formula; space group; system; method; remark; result; measured
ordered In0.5Al0.5N; P3m1; -; rSCAN; -; hole mass (harmonic mean over directions) 0.503 m_e; -
Na2Ag2TiSe4; C222; -; r2SCAN+rVV10; -; mean electron mass 1.21 m_e; -
ordered Ba0.8Ca0.2Se; R-3m; +1.12% shear strain between [0001] and [1-100]; HSE06 hybrid DFT; -; calculated smallest direct gap 3.031 eV; -
MgPb2S2Se; I4/mmm; -; r2SCAN meta-GGA; without LO-TO splitting; top optical phonon 283 cm-1; -
CsKS; R-3m; on the lattice of CsKSe; TASK; -; calculated smallest direct gap 4.638 eV; -
Cd2BeSeTe2; P3m1; -; revTPSS; -; volume 28.7 Å³/atom; -
ZrCuAl; P63/mmc; on the lattice of TiCuAl; DFT (PBEsol); -; "resistivity from phonons at 300 K (in the basal plane) 94.85 μΩ cm; resistivity from phonons at 300 K (along c) 15.65 μΩ cm; electron-phonon coupling constant λ 0.875; electrons' mean free path at 300 K 2.469 nm"; -
HgAs2S4; C2/m; -; DFT (PBEsol); -; mean electron mass 0.32 m_e; -
Ti2WIn; P4/mmm; -; HSE06 hybrid DFT; -; lowest optical phonon at the zone centre (negative if imaginary) 122.2 cm⁻¹; -
Ag2CdSiSSe3; Cm; -; DFT-LDA; doubtful: the gap is so narrow that the bands may be inverted; mean electron mass 0.08 m_e; -
YRhAuAg; Pmmm; -; MACE-MPA-0 (machine-learned potential); without LO-TO splitting; top optical phonon 178 cm-1; -
V3Nb; P4/mmm; on the lattice of V3W; HISS+SOC; -; "density of states within about 0.2 eV of the Fermi level 1.190 states/eV per atom; mean Fermi velocity 4.701 10⁵ m/s"; -
Sc2Ru2Al; Immm; -; PET-OMat-S (machine-learned potential); -; volume 17.8 Å³/atom; -
Co2NiCu3Sn6; R-3; at 12 GPa; r2SCAN meta-GGA; without LO-TO splitting; top optical phonon 297 cm-1; -
La2Ni2SiP; P-6m2; -; DFT (PBEsol); -; "lowest optical phonon at the zone centre (negative if imaginary) 84.15 cm⁻¹; resistivity from phonons at 300 K (in the basal plane) 31.82 μΩ cm; resistivity from phonons at 300 K (along c) 510.8 μΩ cm; electron-phonon coupling constant λ 0.326; electrons' mean free path at 300 K 5.647 nm"; -
TiIn; Pmma; -; DFT (PBEsol); without LO-TO splitting; top optical phonon 225 cm-1; -
Na2SnGeCl6; R3; -; r2SCAN meta-GGA; -; "hole mass (harmonic mean over directions) 1.862 m_e; highest zone-centre vibration of the computed cell 295.4 cm⁻¹; energy of mixing from NaGeCl3 and NaSnCl3 in the R3c structure 2.440 meV/atom"; -
InGa2N3; Imm2; -; SCAN0; -; calculated smallest direct gap 2.748 eV; -
YLu2F3Br6; C2/m; -; HSE06+D3(BJ); without LO-TO splitting; top optical phonon 523 cm-1; -
LiAg4Cl5; I4/m; -; r2SCAN meta-GGA; without LO-TO splitting; top optical phonon 206 cm-1; -
ordered K0.5Rb0.5ClF; Cmcm; -; DFT (PBEsol); -; calculated band gap 2.90 eV; -
ordered Mg0.5Hg0.5Se; P3m1; -; DFT (PBEsol); without LO-TO splitting; top optical phonon 289 cm-1; -
ferroelectric orthorhombic hafnium(IV) oxide; -; -4.5% uniaxial strain along [001]; DFT (PBEsol); without LO-TO splitting; top optical phonon 746 cm-1; unstrained HfO2 (P21/c): highest zone-centre phonon 773 cm⁻¹ (Raman scattering)
Ba3Lu4O9; R-3; -; AM05; -; calculated band gap 3.45 eV; Ba3Lu4O9 (R3): band gap 5.64 eV (powder, diffuse reflectance)